Computed values

## Ba₂OsBiO₆ [R-3], +1.5% [1-100] uniaxial strain
r2SCAN+D3(BJ) results
remark: not the ground state
highest spin magnetic moment among all atomic sites: 1.623 μ_B
strain energy Es: 0.923 meV per atom
σ (uniaxial, tension positive): 1.714 GPa

## Sr₂MnPbTe₄ [P2/m]
PBEsol+SOC results
highest spin magnetic moment among all atomic sites: 4.349 μ_B
largest orbital moment magnitude on any atom: 0.026 μ_B

## CoRhO₄ [P2/m]
HISS results
highest spin magnetic moment among all atomic sites: 1.019 μ_B

## FrOsF₆ [R-3m]
MS-B86bl results
highest spin magnetic moment among all atomic sites: 2.247 μ_B

## MnBeZn2O4 [I-42m], -0.8% uniaxial strain along [110]
PBEsol results
highest spin magnetic moment among all atomic sites: 4.014 μ_B
strain energy Es: 0.292 meV per atom
σ (uniaxial, tension positive): -1.103 GPa

## NiPtO₃ [R-3]
PBEsol+SOC results
highest spin magnetic moment among all atomic sites: 1.406 μ_B
largest orbital moment magnitude on any atom: 0.087 μ_B

## Ba2LaRuO6 [R-3]
HLE17 results
remark: not the ground state
highest spin magnetic moment among all atomic sites: 2.125 μ_B
expt.: Ba2LaRuO6 (P-1): ordered moment = 1.96 μB (powder, for Ru, neutron diffraction)

## GdCuOSe [P4/nmm], +1.5% [100] uniaxial strain
AM05+U results
highest spin magnetic moment among all atomic sites: 6.865 μ_B

## CoMnO₃ [R3], lattice fixed to that of CoNbO₃
PBEsol results
highest spin magnetic moment among all atomic sites: 2.766 μ_B

## Mn₂RuC₆N₆ [P-31m]
PBEsol+SOC results
remark: not the ground state
highest spin magnetic moment among all atomic sites: 4.410 μ_B
largest orbital moment magnitude on any atom: 0.001 μ_B

## CsKBaMnBr₆ [P3m1]
LDA results
highest spin magnetic moment among all atomic sites: 4.268 μ_B

## Ag2MnSnSe4 [I-42m], on the lattice of Ag2CdSnSe4
HSE06 results
highest spin magnetic moment among all atomic sites: 4.597 μ_B

## cubic MnZrF₆ [Fm-3m], (001)-plane biaxial strain: +1%, cell clamped out of plane
r2SCAN+rVV10 results
highest spin magnetic moment among all atomic sites: 4.436 μ_B
strain energy Es: 2.199 meV per atom
avg. in-plane stress (+ = tension): 1.962 GPa

## Li₃CeBi₂ [P-3m1], +1.5% (10-10) biaxial strain
r2SCAN results
highest spin magnetic moment among all atomic sites: 1.060 μ_B
strain energy Es: 2.780 meV per atom
avg. in-plane stress (+ = tension): 1.197 GPa

## Cd₂MnI₅Cl [Cm], -1.5% [100] uniaxial strain
LDA results
highest spin magnetic moment among all atomic sites: 4.496 μ_B
strain energy Es: 0.950 meV per atom
σ (uniaxial, tension positive): -0.667 GPa

## CrTiSi₃C₅ [P3m1], +1% (0001) biaxial strain
N12 results
highest spin magnetic moment among all atomic sites: 1.903 μ_B
strain energy Es: 2.883 meV per atom
avg. in-plane stress (+ = tension): 4.336 GPa

## Cu₂MnTiS₂Se₂ [Fmm2]
PBEsol+SOC results
remark: not the ground state
highest spin magnetic moment among all atomic sites: 4.169 μ_B
largest orbital moment magnitude on any atom: 0.010 μ_B

## LiFeF6 [R-3], on the lattice of LiOsF6
LAK results
highest spin magnetic moment among all atomic sites: 2.564 μ_B

## FeWF6 [Fm-3m]
HLE17 results
highest spin magnetic moment among all atomic sites: 3.870 μ_B

## Cu₂CoHfSe₄ [I-42m]
r2SCAN results
highest spin magnetic moment among all atomic sites: 2.213 μ_B

## AcCuF₆ [C2/m]
LDA results
highest spin magnetic moment among all atomic sites: 1.039 μ_B

## Gd₃RbNa₂S₆ [C2/m]
B1WC results
highest spin magnetic moment among all atomic sites: 6.846 μ_B

## Ce₃Tl₃Se₂STe₃ [Cm]
PBEsol results
highest spin magnetic moment among all atomic sites: 0.912 μ_B

## Co3V2O8 [P-1]
OFR2 results
highest spin magnetic moment among all atomic sites: 2.594 μ_B

## NaGdSe₂ [R-3m], (0001)-plane biaxial strain: -2.4%, cell clamped out of plane
PBEsol0 results
highest spin magnetic moment among all atomic sites: 7.027 μ_B
strain energy Es: 11.48 meV per atom
avg. in-plane stress (+ = tension): -3.162 GPa

## La₂FeAlO₆ [I4/m], +3% (001) biaxial strain
HSE06 results
remark: not the ground state; doubtful: two programs disagree under PBEsol
highest spin magnetic moment among all atomic sites: 4.125 μ_B
strain energy Es: 18.89 meV per atom

## CaCo₂O₆ [P-31m], [11-20] axis strained by +2.25%, remaining dimensions unchanged
HSE06 results
remark: doubtful: the cells may be in different spin or electronic states, so their differences needn't come from the stated change
highest spin magnetic moment among all atomic sites: 0.988 μ_B
strain energy Es: -25.01 meV per atom
σ (uniaxial, tension positive): 0.471 GPa

## NaCrTiS₄ [Cm], at 5 GPa
HSE06 results
highest spin magnetic moment among all atomic sites: 2.870 μ_B

## BaMnWO₆ [P312]
PBEsol+U results
highest spin magnetic moment among all atomic sites: 3.103 μ_B

## InMnGaF6 [P312], +3% biaxial strain in the (0001) plane, other dimensions held
mTASK results
highest spin magnetic moment among all atomic sites: 4.750 μ_B

## NaMgCuF₆ [P312]
vdW-DF-C09 results
highest spin magnetic moment among all atomic sites: 1.029 μ_B

## PdRuF₆ [R-3], -0.5% (0001) biaxial strain
HSE06 results
highest spin magnetic moment among all atomic sites: 1.720 μ_B